First-principles data

DFT-HSE06 run on Cs2PbGeCl6 (R3) finished: theoretical min. direct gap = 2.69 eV
r²SCAN with the coupling to phonons run on TbSc4S5 (I4/m) finished: γ (r2SCAN) = 23.85 mJ/(mol K²)
r²SCAN+rVV10 run on Hg2InNbS2 (P-6m2) finished: solar absorptance α_s (flat surface) = 40 %, −ε_1/ε_2 at 633 nm = 0.22, reflectance (633 nm) = 60 %
a learned potential, which relaxed it where DFT didn't run on Ni2CuBe2Si (P4/mmm) finished: equilibrium volume predicted by a machine-learned interatomic potential = 9.80 Å³ per atom, ΔE_f (MLIP-only relaxation) = -0.303 eV/atom, ΔE_hull from MLFF-only structural relaxation = 68 meV atom⁻¹
DFT-r2SCAN run on AlTi4N5 (P4/nmm) finished: mean atomic volume = 9.3 Å³ per atom
DFT-r2SCAN run on Sr2IrAl (Amm2) finished: mean atomic volume = 29.3 Å³ per atom
DFT-r2SCAN run on PdPtBe (P4/mmm) finished: enthalpy of formation = -0.46 eV/atom
r²SCAN+rVV10 run on Cd2NF (I41/amd) finished: enthalpy of formation = -0.72 eV/atom
DFT-r2SCAN run on LiBaIrH6 (F-43m) finished: density ρ = 5.01 g/cc, atomization energy per atom = 3.34 eV/atom
r²SCAN+rVV10 run on K2WO4 (C2/m) finished: enthalpy of formation = -2.39 eV/atom [experiment: formation enthalpy -1582 kJ/mol (298.15 K, assessed thermochemical value)]
an independent-particle absorption spectrum (r²SCAN+rVV10, shifted to HSE06's gap) run on ordered SiI0.5Cl0.5 (P3m1) finished: Δn at 589 nm = 0.130, optical constant n at 589 nm = 2.59, theoretical optical absorption edge minus bandgap = 0.28 eV
r²SCAN+rVV10 run on A15 Ta3Ge finished: net magnetic moment μ = 0.00 Bohr magnetons per atom